DFT results

Compound & Space group & Case & Theory & Remark & Atomic volume [A^3/atom] & experiment \\
\hline
Ne & Im$\bar{3}$m, #229 & under 1.5 GPa & r²SCAN+D3(BJ) & doubtful: two programs disagree under rVV10 & 14.6 & - \\
Ga$_{5}$InB$_{2}$P$_{8}$ & R3m, #160 & - & PBEsol & - & 18.5 & - \\
Cu3FePdNi3 & P4mm & - & SevenNet-l3i5 (machine-learned potential) & - & 11.9 & - \\
Ir$_{3}$Fe & Pm$\bar{3}$m, #221 & - & WC & - & 13.6 & - \\
NiCu$_{3}$Ti$_{12}$ & I4/mmm, #139 & +1% strain applied along the [110] axis & HSE06 & - & 15.7 & - \\
Co$_{3}$HoB$_{2}$ & P6/mmm, #191 & - & MACE-MPA-0 (machine-learned potential) & - & 10.7 & volume 10.99 Å³/atom (diffraction) \\
RaCr2Bi2 & I4/mmm & - & r2SCAN & - & 30.3 & - \\
Ag12In3Sn & P4/mmm & - & HSEsol & - & 17.9 & - \\
MgTa2O6 & P42/mnm & - & PET-OMat-S (machine-learned potential) & - & 11.7 & volume 11.38 Å³/atom (diffraction) \\
ordered Ga$_{0.5}$Al$_{0.5}$Se & I4/mcm, #140 & - & SCAN+rVV10 & - & 23.3 & - \\
MoTiGe & Pnma, #62 & under 7.5 GPa & OFR2 & - & 15.0 & - \\
GaSc$_{3}$ & Pm$\bar{3}$m, #221 & - & r2SCAN & - & 21.0 & - \\
YMg$_{2}$SbO$_{6}$ & R3, #146 & - & HSE06 & - & 11.6 & - \\
In$_{2}$PtGeO$_{6}$ & R3, #146 & +2.4% strain applied along the [0001] axis & HSE06 & - & 11.9 & - \\
Mo$_{4}$Cr$_{2}$Ta$_{3}$ & P$\bar{3}$m1, #164 & +1.5% strain applied along the [1$\bar{1}$00] axis & SevenNet-l3i5 (machine-learned potential) & - & 15.8 & - \\
ZrMgNa$_{2}$SeS$_{3}$ & Pm, #6 & - & PBEsol & - & 20.5 & - \\
Nb$_{9}$AsO$_{25}$ & P4/n, #85 & -3% strain applied along the [110] axis & r2SCAN & - & 13.3 & - \\
PtCu$_{4}$Ag$_{2}$ & Imm2, #44 & - & PBEsol & - & 13.5 & - \\
Ga$_{3}$Ni$_{4}$Ge & R3, #146 & - & MACE-MPA-0 (machine-learned potential) & - & 12.7 & - \\
TlAuPdZr & F$\bar{4}$3m, #216 & - & OFR2 & - & 18.7 & - \\
Al$_{8}$Ge & I4/mmm, #139 & - & HSE06 & - & 16.5 & - \\
BiInCs$_{2}$I$_{6}$ & Fm$\bar{3}$m, #225 & (111) biaxial strain, ε = +3% & PBEsol & - & 48.4 & - \\
CoTa$_{8}$ & I4/mmm, #139 & - & EAM (force field) & - & 17.3 & - \\
Nb8Cr & I4/mmm & - & HSE06 & - & 17.1 & - \\